Experiment gives CoAs3 (Im-3) a band gap of 0.25 eV (skutterudite, approximate). Calculations on skutterudite CoAs3 [Im-3] (on the r2SCAN structure) with G0W0 from r²SCAN yield a calculated lowest direct bandgap of 0.34 eV.

Experiment gives RuSb2 (Pnnm) a smallest direct gap of 0.79 eV (orthorhombic marcasite-type, single crystal, along c, infrared reflectivity). With G0W0 from r²SCAN, plus r²SCAN's shift by spin-orbit coupling, we obtain for marcasite-type ruthenium diantimonide (on the r2SCAN structure) a calculated lowest direct bandgap of 0.84 eV.

When ThOTe (P4/nmm) is measured, the optical gap is 1.45 eV (at an unstated temperature, by optical absorption, on a single crystal). Calculations on ThOTe (thorium oxytelluride) [No. 129] (on the r2SCAN structure) with G0W0 from PBE (remark: it relaxed far from the starting structure) yield a calculated lowest direct bandgap of 1.69 eV.

With GW (G0W0 from r²SCAN), we obtain for PtGeSe [No. 29] a calculated lowest direct bandgap of 1.39 eV, a calculated Eg (with SOC) of 0.79 eV and a calculated direct band gap with SOC of 1.32 eV.

Calculations on CuAlSeS [No. 9] with GW (G0W0 from r²SCAN) yield a calculated lowest direct bandgap of 2.87 eV, a calculated Eg (with SOC) of 2.86 eV and a calculated direct band gap with SOC of 2.86 eV.

When Ba3V2O8 (R-3m) is measured, the band gap is 3.8 eV (powder, diffuse reflectance). With G0W0 from r²SCAN, plus r²SCAN's shift by spin-orbit coupling, we obtain for Ba3V2O8 [R-3m] (on the r2SCAN structure) a calculated lowest direct bandgap of 6.12 eV.

Calculations on Li2MgPaS4 [I-4m2] with DFT-HSE06 yield a calculated lowest direct bandgap of 1.71 eV.

With DFT-HSE06, we obtain for Li2FeCl4 (lithium iron(II) chloride) [No. 65] a calculated lowest direct bandgap of 3.87 eV.

Calculations on Rb3K2UO6 [C2/m] with DFT-r2SCAN yield a calculated lowest direct bandgap of 0.26 eV.

With DFT-HSE06, we obtain for Cs3LiU2Te6 [No. 12] a calculated lowest direct bandgap of 1.51 eV.

Calculations on Cu2InAlS4 [No. 121] with GW (G0W0 from r²SCAN) yield a calculated lowest direct bandgap of 1.81 eV, a calculated Eg (with SOC) of 1.78 eV and a calculated direct band gap with SOC of 1.78 eV.

Calculations on LiNbO3-type PbZnO3 with GW (G0W0 from HSE06) yield a calculated lowest direct bandgap of 1.75 eV, a calculated Eg (with SOC) of 1.75 eV and a calculated direct band gap with SOC of 1.75 eV.